InGa5BAs7 (space group #160) by r2SCAN => lowest optical phonon frequency at Γ (imaginary shown as negative) 34.57 cm-1
TiVAl6 (space group #123) by r²SCAN+SOC => electronic density of states near the Fermi level (within about 0.2 eV) 0.326 states/eV per atom
VWIrPt (space group #47) by HSE12 => volume per atom 14.2 Å³/atom
SrPdAs (space group #194) by LDA (VWN) => calculated VBM–CBM gap 0.00 eV
HfSi (space group #194) by PBEsol => electronic density of states near the Fermi level (within about 0.2 eV) 0.164 states/eV per atom, Drude plasma energy ħω_p averaged over directions 2.151 eV, basal-plane Drude plasma energy ħω_p 1.652 eV, ħω_p,c 2.903 eV, ⟨ρλ⟩ (orientational average) 57.91 10⁻¹⁶ Ω m², ab-plane ρ × λ 86.08 10⁻¹⁶ Ω m²
TaNi2 (space group I4/mmm) by r2SCAN => volume per atom 12.9 Å³/atom [experiment: volume = 13.11 Å³/atom (diffraction)]
TiMoN2 (space group #149) by PBEsol => formation energy from the elements -1.18 eV/atom
BaAuAlGe2 (space group #107) by MACE-MPA-0 (machine-learned potential) => volume per atom 23.5 Å³/atom
RuN2 (space group Pnnm) by PBEsol => volume per atom 8.8 Å³/atom
K3TaSeTe3 (space group #160) by N12 => calculated VBM–CBM gap 1.31 eV
Cs2ZrBr3Cl3 (space group #1) by PBEsol => calculated VBM–CBM gap 2.91 eV
CaRhCoP2 (space group #119), +1.5% shear, axes [110] and [001] by r²SCAN+rVV10 => net magnetic moment μ 0.24 μB/atom
Ga4BiSb3 (space group #215) by PET-MAD-S 1.6 (machine-learned potential) => maximum phonon frequency at Γ (simulation cell) 213.5 cm-1, mixing energy relative to GaSb and GaBi in the F-43m structure 7.104 meV per atom
AgAlCl4 (space group I-4) by SG4 => elastic stiffness c33 6.75 GPa, elastic stiffness c44 3.18 GPa, polycrystalline Poisson's ratio ν (Hill average) 0.210, speed of sound (longitudinal, polycrystalline) 1.565 km s⁻¹, polycrystalline shear wave velocity 0.948 km s⁻¹, θD from the mean sound velocity 99.16 K
ZrIn2Ga (space group #139), under 1.5 GPa by r²SCAN-L => volume per atom 20.5 Å³/atom
VAl (space group #65) by PBEsol+DMFT => highest long-lived on-site d-electron moment in the paramagnetic (PM) phase 0.276 μ_B, instantaneous d-shell moment (maximum over sites) 1.877 μ_B, quasiparticle mass enhancement factor m*/mb 1.329
TlPS2Se2 (space group #1) by B1WC => calculated VBM–CBM gap 2.05 eV
hexagonal Mn3Ge (space group #194), uniaxial strain ε = -0.75% along [0001] by LDA (VWN) => calculated VBM–CBM gap 0.00 eV [experiment: unstrained Mn3Ge (phase not stated): band gap = 0 eV (a metal, no gap)]
TaNbGaB (space group #8) by optB88-vdW => electronic density of states near the Fermi level (within about 0.4 eV) 0.358 states/eV per atom
SrZn2Al2 (space group #139) by r2SCAN => c-axis resistivity–mean free path product 14.85 10⁻¹⁶ Ω m²
K2CO3 (space group #193) by TASK => calculated VBM–CBM gap 6.75 eV
TiAu5 (space group #189) by OFR2 => calculated VBM–CBM gap 0.00 eV
GaAlTe3 (space group #161) by PBEsol => elastic stiffness c44 12.70 GPa, polycrystalline Poisson's ratio ν (Hill average) 0.360, speed of sound (longitudinal, polycrystalline) 3.668 km s⁻¹, polycrystalline shear wave velocity 1.716 km s⁻¹, θD from the mean sound velocity 192.1 K
ZrVW2 (space group #123), in the NbVW2 lattice by SevenNet-l3i5 (machine-learned potential) => lowest optical phonon frequency at Γ (imaginary shown as negative) 109.6 cm-1